When a freestanding sheet of CoSBr (#59) (1 layer) is calculated with WC+SOC (remark: doubtful: differences from other cells or methods may come from unequal k-meshes, smearings or other settings), the DOS near EF (about ±0.2 eV) is 0.331 states/eV per atom.
When a (010) slab of ditantalum pentoxide (Ta2O5) (#59) (13.1 Å film) is calculated with MACE-MPA-0 (machine-learned potential) (remark: doubtful), the γ_surf is 0.7 J/m^2.
When the (11-20) surface of CsRbSnF6 (P3m1) (9.3 Å film) is calculated with HSE06, the CBM depth below vacuum is 2.5 eV.
When a substitutional arsenic impurity at the silicon site (AsSi) (site 1 of 4) in ordered Ge0.2Si0.8 (#166) (12.5% As) is calculated with PBEsol, the calculated ε(lowest unoccupied) − ε(highest occupied) is 0.000 eV.
We ran PW91 on Li (Fm-3m) and found that its DOS near EF (about ±0.2 eV) is 0.494 states/eV per atom and its Fermi velocity averaged over the Fermi surface is 7.972 10⁵ m/s.
When the (11-20) wurtzite zinc monoselenide surface (6.1 Å film) is calculated with PET-OMat-S+D3(BJ) (machine-learned potential), the γ_surf is 0.5 J/m^2. In experiments on ZnSe (F-43m), the surface energy is 0.6 J/m² ((110) face, fracture energy, fracture experiments).
We ran r2SCAN on the (100) PtNiGe2 surface (#31) (3.6 Å film) and found that its mean nearest-neighbour distance is 2.462 Å, its slab thickness between the outermost nuclei is 2.760 Å and its smallest interatomic separation is 2.462 Å.
We ran PBEsol on zincblende mercury(II) selenide (#216) and found that its bulk modulus K is 51 GPa. When it is measured, the bulk modulus is 50 GPa (zincblende).
When the (0001) surface of 4H-Au (P63/mmc) (11.9 Å film) is calculated with PBE, the γ_surf is 0.7 J/m^2. Measurements on Au (fcc, Fm-3m) find a mean surface energy of 1.4 J/m².
We ran optB86b-vdW on a neutral arsenic antisite on the silver site (AsAg) in Ca3Ag3PAs2 (#143) (27-atom cell, from the pure elements) (remark: doubtful: it includes the strain energy of another functional's geometry) and found that its energy of formation is 1.5 eV.
We ran rVV10+U on AgBiMo2O8 (I-4) and found that its conduction-band effective mass is 1.65 mₑ.
We ran LDA on a freestanding sheet of 4H-stannic sulfide (3 layers) (remark: doubtful) and found that its CBM depth below vacuum is 5.6 eV. In the lab, SnS2 (P-3m1) shows an electron affinity of 4.16 eV (single crystal, 300 K, slight surface contamination, possible band bending, XPS and IPES).
When a neutral O vacancy in Y2O2Te (I4/mmm) (25-atom cell) is calculated with HSE06@PBE, the calculated maximum gap around the Fermi energy is 0.793 eV and the calculated ε(lowest unoccupied) − ε(highest occupied) is 0.629 eV.
We ran r2SCAN+rVV10 on a neutral S vacancy (site 1 of 5) in Sn4S5Se3 (P3m1) (36-atom cell) and found that its calculated maximum gap around the Fermi energy is 0.783 eV and its calculated ε(lowest unoccupied) − ε(highest occupied) is 0.783 eV. In experiments on undoped SnS1.25Se0.75 (alloy, P-3m1), the optical gap is 1.71 eV (300 K, piezoreflectance).
When a substitutional phosphorus impurity at the oxygen site (PO) (site 2 of 2) in ordered Hf0.5Ti0.5SiO4 (#119) (1 in 24) is calculated with PBE, the total magnetization of the cell is 1 Bohr magnetons and the largest local magnetic moment (spin contribution) is 0.290 Bohr magnetons.
When a neutral gallium monovacancy (VGa) (site 1 of 2) in ordered Ga0.75Al0.25Sb (#25) (32-atom cell) is calculated with LDA, the mean radial shift ⟨Δr⟩ of the defect's first neighbours (negative if inward) is -0.382 Å and the displacement d_max of the most displaced host atom is 0.392 Å.
When the (0001) Li3Al2 surface (#166) (14.0 Å film) is calculated with rev-vdW-DF2, the work function φ is 4.3 eV.
When the (11-20) hcp platinum surface (9.7 Å film) is calculated with RPBE (remark: doubtful), the DOS near EF (about ±0.2 eV) is 1.670 states/eV per atom.
When the (110) MgIn surface (#123) (6.9 Å film) is calculated with PBE, the γ_surf is 0.6 J/m^2.
We ran PET-OMAD-S (machine-learned potential) on AgPt (#123) and found that its average volume per atom is 16 Å^3/atom.
We ran r2SCAN+D3(BJ) on a substitutional arsenic impurity at the selenium site (AsSe) (site 1 of 3) in ordered MoS0.5Se1.5 (#156) (1 in 12) and found that its substitution energy E_sub is 1.6 eV.
When a neutral tantalum monovacancy (VTa) in TaRuN (#129) (24-atom cell, from the pure elements) is calculated with PBEsol (remark: doubtful: it includes the strain energy of another functional's geometry), the energy of formation is 1.9 eV.
We ran EAM (force field) on CuAl7 (#166) and found that its average volume per atom is 16 Å^3/atom.
We ran PBE+D3(BJ) on a substitutional niobium impurity at the zirconium site (NbZr) (next to 6 Te) in ordered ZrSe0.5Te1.5 (#156) (12.5% Nb) and found that its unit cell dimension a is 3.783 Å, its c-axis length is 13.31 Å, its average distance from the dopant site to its 6 nearest neighbors is 2.818 Å and its per-atom volume change ΔV/V0 is -2.163 %.
When a (111) slab of tellurium (Te) (#221) (3.6 Å film) is calculated with PBEsol, the γ_surf is 0.6 J/m^2.
When a neutral titanium monovacancy (VTi) (next to 3 C and 3 N) in Ti2HfCN2 (#156) (24-atom cell) is calculated with PBEsol, the mean radial shift ⟨Δr⟩ of the defect's first neighbours (negative if inward) is 0.079 Å and the displacement d_max of the most displaced host atom is 0.107 Å.
We ran HSE06@PBE on a freestanding sheet of AgP2BiSe6 (#148) (4 layers) and found that its VBM depth below vacuum is 5.9 eV.
When PtCoNi6 (#123) is calculated with EAM (force field), the average volume per atom is 11 Å^3/atom.
When FePb2TaO6 (#225) is calculated with PBE, the average volume per atom is 13 Å^3/atom.
We ran PBE+D3(BJ) on a neutral silicon monovacancy (VSi) (site 3 of 4) in ordered Ge0.2Si0.8C (#160) (40-atom cell, from the pure elements) (remark: doubtful: it includes the strain energy of another functional's geometry) and found that its energy of formation is 7.2 eV.
We ran PBEsol on IrSi2 (#225) and found that its DOS near EF (about ±0.2 eV) is 0.344 states/eV per atom and its Fermi velocity averaged over the Fermi surface is 8.159 10⁵ m/s.
We ran LDA on a freestanding sheet of SnNbVS6 (#8) (1 layer) and found that its DOS near EF (about ±0.2 eV) is 0.544 states/eV per atom, its spin polarisation near the Fermi level is 7.62 % and its largest local magnetic moment (spin contribution) is 0.407 Bohr magnetons.